Calculated properties

PBE predicts that ordered Ta0.25Nb0.75N (P3m1) has a N(E) within ~0.2 eV of EF of 0.273 states/eV per atom.

HSE06@PBE predicts that Sn3ZrC4 (P-43m) (+1.5% uniaxial strain along [001]) has a computed bandgap energy of 2.6 eV.

PBE0 predicts that normal spinel TiMg2O4 (Fd-3m) has a computed bandgap energy of 6.9 eV.

As measured, unstrained Sn2NaAs2 (R-3m) has a volume of 25.55 Å³/atom (diffraction). PET-OMAD-S (machine-learned potential) predicts that Sn2NaAs2 (R-3m) (+0.75% biaxial strain in the (0001) plane) has a volume per atom of 26 Å3/atom.

r2SCAN gives NbWO4 (Pmn21) a N(E) within ~0.4 eV of EF of 0.406 states/eV per atom.

r2SCAN gives Zn2SiO4-II (+1.5% biaxial strain in the (001) plane, other dimensions held) an energy difference ΔE with respect to the unstrained lattice of 4.703 meV/atom and a mean in-plane stress (negative in compression) of 4.575 GPa.

PW91 predicts that GaSrLi3Te4 (P-43m) has an electron effective mass of 0.27 m_e.

PBEsol predicts that WNb (R-3m) has a calculated density of 13.53 g cm⁻³, a ⟨dNN⟩ of 2.785 Å, a cell parameter a of 2.785 Å, a unit cell dimension c of 15.16 Å and a shortest W nearest-neighbor distance of 2.785 Å.